Calculated properties

1. AuIn2 (Fm-3m): hybrid DFT (HSE06) volume 24 Å³ per atom; vs measured: volume 22.91 Å³/atom (diffraction)
2. ZnHg₃S₄ (I4̄2m): hybrid DFT (HSE06) formation energy -0.4 eV per atom
3. In₃GaS₄Te₂ (Cm): optPBE-vdW energy of mixing from Ga2S2Te and In2S2Te in the I41md structure 0.384 meV/atom
4. V₆IrAl (Pm3̄): DFT (PBEsol) calculated band gap 0.0 eV
5. Na₃TeF (Pm3̄m), +1.2% [111] uniaxial strain: SCAN0 calculated smallest direct gap 4.528 eV
6. tetragonal zircon BiVO4 (I41/amd), +2.25% biaxial strain in the (001) plane, other dimensions held: PET-OMAD-S (machine-learned potential) lowest optical phonon at the zone centre (negative if imaginary) 29.67 cm⁻¹
7. TaPtSe₃Te (Cm): HSE06+D3(BJ) formation energy -0.5 eV per atom
8. SbSeCl (P2₁/m): rVV10 calculated band gap 0.7 eV
9. WC-type molybdenum monophosphide, biaxially strained by +1% in the (0001) plane: optB88-vdW resistivity times mean free path, ρλ (in the basal plane) 12.99 10⁻¹⁶ Ω m², resistivity times mean free path, ρλ (along c) 9.262 10⁻¹⁶ Ω m², energy relative to the unstrained cell 3.098 meV/atom, mean in-plane stress, positive in tension 3.538 GPa
10. Sc5GaN6 (P2/m): BLYP electron effective mass 0.25 electron masses
11. Al₃PAsSb (Cm): DFT (PBEsol) (remark: doubtful) static dielectric constant 12
12. Cs₂AgNbSe₄ (Fddd): hybrid DFT (HSE06) calculated band gap 2.7 eV
13. WMo₂ (Fmmm): PET-OMAD-S (machine-learned potential) bulk modulus 272 GPa
14. Li₂Ga (Cmcm), -1% [010] uniaxial strain: DFT-LDA density of states within about 0.2 eV of the Fermi level 0.227 states/eV per atom, energy relative to the unstrained cell 0.260 meV/atom, uniaxial stress, positive in tension -0.556 GPa
15. BaSrRh₂Co₂As₄ (C222): hybrid DFT (HSE06) density of states within about 0.4 eV of the Fermi level 0.363 states/eV per atom, highest zone-centre vibration of the computed cell 282.9 cm⁻¹
16. TaCuGe (P6₃/mmc), at the lattice parameters of ZrCuGe: hybrid DFT (HSE06) density of states within about 0.2 eV of the Fermi level 0.410 states/eV per atom
17. ZrNi₂Si₂ (I4/mmm): LDA (VWN) density of states within about 0.2 eV of the Fermi level 0.578 states/eV per atom
18. ZrSSe (P-3m1): vdW-DF3-opt2 formation energy -1.6 eV per atom
19. Zr₂Co₂Ag (Immm), ε_biax = +1.5% in the (001) plane, all other strains zero: DFT (PBEsol) (remark: without LO-TO splitting) highest zone-center phonon 276 cm⁻¹
20. Ir2Si3Ge (Pm): DFT (PBEsol) bulk modulus 175 GPa
21. Ca₂CuO₃ (dicalcium cuprate) (Immm), -3% [100] uniaxial strain: HSEsol volume 12 Å³ per atom; vs measured: unstrained Ca2CuO3 (Immm): volume 12.56 Å³/atom (diffraction)
22. LuGe2NbO8 (I-4): hybrid DFT (HSE06) formation energy -2.5 eV per atom
23. RhPdO2 (R-3m): PBEsol+DMFT largest lasting moment of a d shell in the paramagnet 0.111 μB, largest instantaneous moment of a d shell 1.032 μB, mass enhancement of the quasiparticles 1.290
24. Sb₄Se₃ (R3̄m), under 1 GPa: rVV10 (remark: without LO-TO splitting) highest zone-center phonon 183 cm⁻¹
25. Fe₂CrCSn (P4/mmm), -1.5% [001] uniaxial strain: DFT (PBEsol) density of states within about 0.2 eV of the Fermi level 0.883 states/eV per atom, spin polarisation near the Fermi level -7.85 %, largest spin moment on one atom 1.036 μB, energy relative to the unstrained cell 3.437 meV/atom, uniaxial stress, positive in tension -6.606 GPa
26. ZrAlGa₂ (P4/mmm), at the lattice parameters of ZrZnGa₂: DFT (r2SCAN) density of states within about 0.2 eV of the Fermi level 0.414 states/eV per atom, mean Fermi velocity 7.623 10⁵ m/s
27. Ba₂MgTe₂I₂ (I4/mmm): DFT (r2SCAN) density 4.750 g/cm³, mean distance to the nearest neighbour 3.139 Å, lattice constant a 5.624 Å, lattice constant c 17.86 Å, mean distance from the Te site to its 2 nearest neighbours 2.812 Å
28. InAl₃Sb₂As₂ (P3m1): DFT (PBEsol) formation energy -0.2 eV per atom
29. Sr₃Al (P4/mmm): PET-OMAD-S (machine-learned potential) (remark: without LO-TO splitting) highest zone-center phonon 179 cm⁻¹
30. Hf₂TiSe₃Te₃ (P3m1), under 0.5 GPa: HSE06+D3(BJ) volume 24 Å³ per atom
31. Ga₂PSb (Cm): DFT (r2SCAN) calculated band gap 0.7 eV
32. PtZnIn₂ (P6₃/mmc): r2SCAN+SOC density of states within about 0.2 eV of the Fermi level 0.442 states/eV per atom